* A15 Mo3Ga (Pm-3n), Li substituting for Ga, 1 in 8: r2SCAN meta-GGA energy of substitution 1.88 eV
* Si3C2Ge (I-4m2), P substituting for C, 1 in 10: DFT (PBE) (remark: doubtful: it includes the strain energy of another functional's geometry) energy of substitution 0.41 eV
* monoclinic ordered NbWS2.5TeSe0.5 (Pm): r2SCAN+D3(BJ) average volume per atom 21.1 Å³/atom
* (001)-oriented orthorhombic PdGe surface, 9.5 Å film: DFT (PBE) γ_surf 1.18 J/m^2
* hcp Ni: EAM (force field) average volume per atom 11.0 Å³/atom; vs lab value: Ni (Fm-3m): volume 10.94 Å³/atom (diffraction)
* NaSrAs (P-62m), (10-10) surface, 13.5 Å film: WC E_vac − E_VBM 2.16 eV
* (0001)-oriented alpha-Al2O3 surface, 6.5 Å film: r2SCAN+D4 (remark: doubtful: it includes the strain energy of another functional's geometry) γ_surf 1.97 J/m^2; vs lab value: Al2O3 (R-3c): mean surface energy 1 J/m² (from equilibrium with liquid nickel, sessile drop)
* (110)-oriented zinc-blende GaSb surface, 8.6 Å film: PBE+D3(BJ) (remark: doubtful: it includes the strain energy of another functional's geometry) γ_surf 0.67 J/m^2
* orthorhombic As2 In3 Sb1 (Cmc21): r2SCAN meta-GGA average volume per atom 30.6 Å³/atom
* Hf1 S3 Se1 Sn1, ultrathin sheet: HSE06 hybrid DFT calculated energy gap 0.75 eV
* orthorhombic As1 O4 P1 (Pnma), ultrathin sheet, 1 layer: rev-vdW-DF2 electron affinity 4.61 eV
* cubic ordered Ba0.5Sr0.5TiO3 (Fm-3m): PET-OMat-S (machine-learned potential) (remark: doubtful: the cell and its end members may not have kept one structure) E_mix (ref. SrTiO3 and BaTiO3, both I4/mcm) 7.624 meV per atom
* (100)-oriented orthorhombic Al4 B1 Sb5 surface (Imm2), 4.2 Å film: DFT (PBE) electron affinity 3.81 eV
* collapsed tetragonal CaFe2As2 (I4/mmm): DFT (PBEsol) DOS within ~0.2 eV of E_F 0.481 states/eV per atom
* monoclinic ordered Sn0.25Si0.25Ge0.5SSe (Pm): PBE+D3(BJ) average volume per atom 21.3 Å³/atom
* (001)-oriented cubic Re1 S1 Te1 surface (F-43m), 10.0 Å film: SevenNet-l3i5+D3(BJ) (machine-learned potential) γ_surf 0.81 J/m^2
* cubic Ga1 Mo6 Sb1 (Pm-3), neutral antisite molybdenum on the gallium sublattice, 32-atom cell: DFT (PBEsol) DOS within ~0.4 eV of E_F 0.624 states/eV per atom
* rhombohedral Sb1 Sc1 Se2 Te1 (R3m), ultrathin sheet, 1 layer: DFT-LDA (remark: doubtful) electron affinity 5.09 eV
* (11-20)-oriented trigonal ordered In0.5Ga0.5P0.5Sb0.5 surface (P3m1), 8.4 Å film: DFT-LDA (remark: doubtful: it includes the strain energy of another functional's geometry) γ_surf 0.60 J/m^2
* anatase HfO2, neutral vacancy on the hafnium sublattice, 30-atom cell: HSE06@PBE calculated largest spacing between adjacent energy levels near the Fermi level 3.784 eV, calculated E_LUMO − E_HOMO 1.965 eV, net μ_spin per cell 4 Bohr magnetons, highest spin magnetic moment among all atomic sites 0.397 Bohr magnetons; vs lab value: undoped HfO2 (monoclinic, P21/c): band gap 5.7 eV
* HfZrO4 (Pmmn), (100) surface, 5.4 Å film: HSE06@PBE electron affinity 1.51 eV
* (11-20)-oriented wurtzite MgO surface (P63mc), 16.5 Å film: HSE06 hybrid DFT electron affinity 2.02 eV; vs lab value: MgO (Fm-3m): electron affinity 1.2 eV
* (001)-oriented monoclinic As1 La1 O3 surface (P21/m), 18.2 Å film: BLYP E_vac − E_VBM 4.64 eV
* AgBiAsI (R3m), (11-20) surface, 12.5 Å film: HSE06+D3(BJ) (remark: doubtful: the cells may differ in a second way, such as a distortion that only some of them made, so their differences needn't come from the stated change) electron affinity 3.93 eV